Computed values

Q: What does GGA-PBE give for RhCo [R-3m, no. 166] (+2% uniaxial deformation along [11-20])?
A: The magnetic moment per atom is 1.2 μB per atom.

Task: estimate the r²SCAN result for ordered Zr0.5Ti0.5O2 [I-4m2, no. 119] (+0.8% equibiaxial strain in (001)).
Answer: computed bandgap 2.5 eV
When unstrained Zr0.5Ti0.5O2 (alloy, Pbcn) is measured, the band gap is 3.65 eV (diffuse reflectance at room temperature).

Task: estimate the r²SCAN result for Hf4Zr3Sn [Pmm2, no. 25] (remark: doubtful: it includes the strain energy of another functional's geometry).
Answer: formation energy from the elements -0.1 eV/atom

Q: What does GGA-PBEsol give for Nb3TiO8 [P2/m, no. 10]?
A: The formation energy from the elements is -2.7 eV/atom.

Task: estimate the RPBE result for Zn2SiGeP4 [Pc, no. 7].
Answer: computed minimum direct band gap 1.460 eV

Q: What does GGA-PBEsol give for YSc3GaN5 [R3m, no. 160]?
A: The ρ is 5.279 g/cm3, the mean nearest-neighbour distance is 2.238 Å, the lattice parameter a is 3.201 Å, the lattice parameter c is 38.67 Å and the mean bond length between the Ga site and its 6 nearest neighbours is 2.188 Å.

Q: What does GGA-PBE give for CrNi2B3 [Amm2]?
A: The average DOS within approximately ±0.4 eV of the Fermi level is 0.531 states/eV per atom.

Task: estimate the HSE result for SnGe9Si2 [P3m1] (+2.4% biaxial strain in the (0001) plane).
Answer: computed bandgap 0.0 eV

Task: estimate the LDA result for ordered CdSe0.5Te0.5 [P3m1, no. 156].
Answer: mean atomic volume 30 Å3/atom

Q: What does GGA-PBE give for InGaAl2O6 [R3, no. 146] (-1% equibiaxial strain in (10-10))?
A: The lattice parameter c is 13.44 Å, the ρ is 5.553 g/cm3, the mean nearest-neighbour distance is 1.929 Å, the shortest O nearest-neighbour distance is 1.886 Å, the first-shell O bond distance (max.) is 2.307 Å and the strain perpendicular to the (10-10) plane is 0.769 %.

Q: What does HSE06@PBE give for MgCdZn2Te4 [Cm] (+1.5% biaxial strain in the (001) plane)?
A: The computed minimum direct band gap is 1.903 eV.

Task: estimate the GGA-PBE result for bismuth-II.
Answer: ρ 10.19 g/cm3, mean nearest-neighbour distance 3.212 Å, lattice parameter a 7.073 Å, b-axis length 6.176 Å, lattice parameter c 3.397 Å and β (conventional cell) 113.3 degrees
In the lab, Bi (trigonal, R-3m) shows a density of 9.75 g/cm³ (298 K).

Q: What does SCAN give for cubic antiperovskite rubidium auride oxide?
A: The mean atomic volume is 33 Å3/atom.
Experimentally, it has a volume of 33.29 Å³/atom (diffraction).

Q: What does PBE+U give for Y2CoCrO6 [P21/c, no. 14]?
A: The maximum local spin moment is 2.900 Bohr magnetons.

Task: estimate the PET-OMat-S (machine-learned potential) result for Mn3AgN [P-4m2, no. 115] (remark: doubtful).
Answer: mean atomic volume 13 Å3/atom
Measurements on Mn3AgN (Pm-3m) find a volume of 12.99 Å³/atom (diffraction).

Q: What does GGA-PBE give for indium [Im-3m, no. 229]?
A: The mean atomic volume is 28 Å3/atom.
In experiments on In (I4/mmm), the volume is 26.14 Å³/atom (diffraction).

Q: What does rev-vdW-DF2 give for B2NSb [P-6m2, no. 187]?
A: The ρ is 4.157 g/cm3, the mean nearest-neighbour distance is 1.944 Å, the lattice parameter a is 3.367 Å and the mean bond length between the Sb site and its 3 nearest neighbours is 1.944 Å.

Q: What does r²SCAN give for HfFe2 [Fd-3m, no. 227]?
A: The average DOS within approximately ±0.2 eV of the Fermi level is 0.482 states/eV per atom, the spin polarization around the Fermi energy is 0.60 % and the maximum local spin moment is 2.241 Bohr magnetons.

Q: What does GGA-PBEsol give for Hf2SnGeO8 [Cmmm, no. 65] (+1% equibiaxial strain in (001))?
A: The me* is 0.33 m₀.

Task: estimate the revPBE result for a sheet of tungsten diselenide.
Answer: average in-plane Young's modulus of the sheet 111.8 N/m

Task: estimate the CHGNet 0.3.0 (machine-learned potential) result for ordered Sn0.5Ge0.5O2 [Cmmm, no. 65] (+2% (001) biaxial strain, out-of-plane dimension fixed) (remark: without LO-TO splitting).
Answer: top zone-centre optical mode 679 cm^-1

Task: estimate the GGA-PBEsol result for Li2PbSbBi [P4mm, no. 99].
Answer: ρ 6.599 g/cm3, mean nearest-neighbour distance 2.906 Å, lattice parameter a 4.075 Å, lattice parameter c 8.362 Å and mean bond length between the Sb site and its 4 nearest neighbours 2.836 Å

Task: estimate the GGA-PBEsol result for rock salt cerium antimonide.
Answer: magnetic moment per atom 0.4 μB per atom
In the lab, it shows a saturation moment per atom of 1 μB (field-aligned paramagnetic phase above the 1/3 plateau, single crystal, SQUID magnetometry).

Q: What does HSE06@PBE give for GeSi3 [C2/m] (-1.5% uniaxial strain along [100])?
A: The computed minimum direct band gap is 1.417 eV.